Calculated properties

1. HfZr$_2$Pd$_4$As$_4$ in Pm, uniaxial [001] strain of +1.5%: PBEsol (remark: doubtful: the average over energy may be far from the value at the Fermi level itself, and can even change the other way) DOS within ~0.4 eV of E$_F$ 0.254 states/eV per atom
2. Ca$_2$RuCuO$_6$ in R3: MACE-MPA-0 (machine-learned potential) (remark: without LO-TO splitting) highest optical phonon frequency at Γ 594 1/cm
3. La$_2$CuAu$_3$Pb$_4$ in P$\bar{4}$m2, with the lattice vectors of La$_2$CuAu$_3$Sn$_4$: PBEsol (remark: doubtful) DOS within ~0.2 eV of E$_F$ 0.350 states/eV per atom
4. ditungsten carbide in Pnma: GAM formation energy from the elements 0.30 eV/atom [experiment: W2C (β): formation enthalpy = -26 kJ/mol (single crystal)]
5. Fe$_7$Pd in I4/mmm: r2SCAN DOS within ~0.2 eV of E$_F$ 0.423 states/eV per atom, degree of spin polarisation around E$_F$ -39.33 %, G$_{VRH}$ 71.92 GPa, isotropic Young's modulus in the Voigt–Reuss–Hill (VRH) scheme 190.5 GPa, elastic stiffness coefficient c$_{11}$ 284.4 GPa, elastic stiffness coefficient c$_{12}$ 101.4 GPa
6. Hf$_2$OsSi$_2$ in C2/m: PET-OMat-S (machine-learned potential) lowest zone-center optical phonon frequency (negative if imaginary) 89.29 1/cm
7. KYNb$_2$O$_6$ in I$\bar{4}$2m: LDA formation energy from the elements -3.06 eV/atom
8. MnBO$_3$ in R$\bar{3}$c: r2SCAN maximum spin magnetic moment on a single atom 3.876 μB
9. IrO2 in P42/mnm: r2SCAN volume per atom 10.6 Å³/atom [experiment: volume = 10.68 Å³/atom (diffraction)]
10. CaRuPb$_2$O$_6$ in R$\bar{3}$, R$\bar{3}$ atomic arrangement with 50% mixed pairs: HSE06 (remark: doubtful: it includes the strain energy of another functional's geometry) formation energy from the elements -1.30 eV/atom
11. Ta$_3$NbW$_2$Ag$_2$ in Pmm2, at p = 6 GPa: r2SCAN unit cell dimension a 3.268 angstrom, b 6.533 angstrom, cell parameter along the c axis 6.302 angstrom, volumetric mass density 15.05 g/cm^3, mean nearest-neighbour (NN) spacing 2.766 angstrom, shortest W–X distance (X in the first shell) 2.737 angstrom
12. Zr8Ir5RhMn2 in Cm: PBEsol theoretical band gap 0.00 eV
13. CrNbCN in P4/mmm: PBEsol unit cell dimension a 3.076 angstrom, cell parameter along the c axis 4.190 angstrom, volumetric mass density 7.162 g/cm^3, mean nearest-neighbour (NN) spacing 2.095 angstrom
14. Au$_6$ZnGa in Cmmm: r2SCAN volume per atom 16.8 Å³/atom
15. silver dicyanamide in Pnma: r2SCAN theoretical E$_g$ (direct) 3.980 eV
16. Sc3CoPt2 in P4/mmm: OFR2 magnetic moment per atom 0.14 μ_B/atom
17. Ta3FeCo7Sn in R3m: PBEsol DOS within ~0.4 eV of E$_F$ 1.257 states/eV per atom, degree of spin polarisation around E$_F$ -22.23 %, maximum spin magnetic moment on a single atom 1.604 μB
18. WMoAs2Br2 in P3m1: LDA theoretical E$_g$ (direct) 0.938 eV
19. Y$_5$C in R$\bar{3}$m, +2.4% [1$\bar{1}$00] uniaxial strain, lateral dimensions fixed: MACE-MPA-0 (machine-learned potential) strain energy 5.150 meV atom⁻¹, uniaxial stress (tension positive) 2.421 GPa
20. TiIn$_2$AlO$_6$ in R3, (0001)-plane biaxial strain: -1%: r2SCAN-L DOS within ~0.2 eV of E$_F$ 0.455 states/eV per atom, degree of spin polarisation around E$_F$ 94.62 %, maximum spin magnetic moment on a single atom 0.780 μB
21. lithium cyanide in Pmmn: LDA Debye temperature from elastic wave velocities 579.4 K
22. Sn3GeO8 in Pmmm, -0.5% biaxial strain in the (010) plane: HSE06@PBE theoretical band gap 2.71 eV
23. CsCl-type yttrium phosphide: PBEsol DOS within ~0.2 eV of E$_F$ 0.476 states/eV per atom
24. HfTiP in P$\bar{6}$2m, uniaxial [11$\bar{2}$0] strain of -1%: PBEsol DOS within ~0.2 eV of E$_F$ 0.835 states/eV per atom, strain energy 1.263 meV atom⁻¹, uniaxial stress (tension positive) -2.506 GPa
25. C6H11NSe5 in P1, at 2 GPa: TPSSh theoretical band gap 2.10 eV
26. Hf$_4$GaGeB$_2$ in P$\bar{6}$m2: r2SCAN DOS within ~0.2 eV of E$_F$ 0.419 states/eV per atom, G$_{VRH}$ 82.00 GPa, isotropic Young's modulus in the Voigt–Reuss–Hill (VRH) scheme 201.7 GPa, elastic stiffness coefficient c$_{11}$ 237.1 GPa, elastic stiffness coefficient c$_{12}$ 69.12 GPa, elastic stiffness coefficient c$_{13}$ 77.73 GPa
27. AlCo3 in Pm-3m: PBEsol (remark: doubtful) magnetic moment per atom 0.97 μ_B/atom
28. CoNi in Pmma, at p = 10 GPa: PBEsol volume per atom 10.0 Å³/atom
29. Mg$_3$LaHf$_2$ in P4/mmm: SevenNet-l3i5 (machine-learned potential) (remark: without LO-TO splitting) highest optical phonon frequency at Γ 268 1/cm
30. Co$_2$PtCu$_4$Al$_3$ in P3m1: r2SCAN+rVV10 DOS within ~0.2 eV of E$_F$ 0.457 states/eV per atom, degree of spin polarisation around E$_F$ -21.93 %, maximum spin magnetic moment on a single atom 1.805 μB
31. ZrTa$_3$O$_6$ in R$\bar{3}$: EV93 theoretical E$_g$ (direct) 1.395 eV
32. ScTa$_3$O$_9$ in Pnma: PBEsol theoretical E$_g$ (direct) 2.720 eV